Calculations on AsNa3 [No. 225] (-1% strain applied along the [110] axis) with GW (G₀W₀@PBE) yield a computed smallest direct gap of 0.724 eV.
Calculations on AuRb [No. 221] (-1.5% biaxial strain parallel to (001)) with PBE0 yield a computed smallest direct gap of 2.314 eV.
Calculations on SrAl2SnO6 [R32] with HSE06 yield a computed smallest direct gap of 2.154 eV.
With HSE06@PBE, we obtain for B1 HLi (-2% biaxial strain parallel to (001)) a computed smallest direct gap of 3.847 eV.
Calculations on In5P3As2 [Cm] with HSE06 yield a computed smallest direct gap of 0.924 eV. As measured, In5P3As2 (alloy, F-43m) has a band gap of 0.93 eV (film, 4 K, photoluminescence).
With HSE06@PBE, we obtain for ordered Ga0.6Al0.4P [No. 8] (-3% strain applied along the [100] axis) a computed smallest direct gap of 2.867 eV.
With PBEsol, we obtain for BaO6SnZr2 [No. 25] a computed smallest direct gap of 2.927 eV.
Calculations on ordered Mg0.125Cd0.375Zn0.5O [No. 156] ((0001)-plane biaxial strain: +2.25%, cell clamped out of plane) with PBE (remark: doubtful: the gap is so narrow that the bands may be crossed or inverted) yield a computed smallest direct gap of 0.083 eV.
With PBE0@PBE, we obtain for ordered Ga0.75Al0.25N [No. 8] (Cm configuration, 42% heteroatomic pairs) a computed smallest direct gap of 4.000 eV. Measurements on Ga0.75Al0.25N (alloy, P63mc) find a band gap of 3.95 eV (film, 106 nm, 300 K, spectroscopic ellipsometry).
With HSE06@PBE, we obtain for ordered Cd0.5Zn0.5Cl2 [No. 12] (+4.5% shear, axes [010] and [001]) a computed smallest direct gap of 5.152 eV.
With B3LYP+D3(BJ), we obtain for zinc blende CdTe [No. 216] (+3.6% strain applied along the [001] axis) a computed smallest direct gap of 1.793 eV. In the lab, CdTe (F-43m) shows a band gap of 1.4 eV (p-type electrode).
Calculations on Cl2Mg [No. 136] ((001)-plane biaxial strain: +2%, cell clamped out of plane) with GW (G₀W₀@LDA) yield a computed smallest direct gap of 6.963 eV. In experiments on unstrained Cl2Mg (R-3m), the band gap is 9.2 eV.
Calculations on ordered Si0.5Sn0.5 [No. 15] ((001)-plane biaxial strain: +1%, cell clamped out of plane) with PW91 yield a computed smallest direct gap of 0.374 eV.
With PBE, we obtain for Cd2S3Zn [No. 44] (under 1.5 GPa) a computed smallest direct gap of 1.294 eV.
Calculations on ordered Ba0.5Ca0.5HfO3 [No. 25] with r2SCAN yield a computed smallest direct gap of 4.350 eV.
Calculations on Bi2S3 [No. 166] (+2% [11-20] uniaxial strain, lateral dimensions fixed) with LDA yield a computed smallest direct gap of 0.397 eV. Measurements on Bi2S3 (Pnma) find a smallest direct gap of 1.7 eV (electrodeposited film).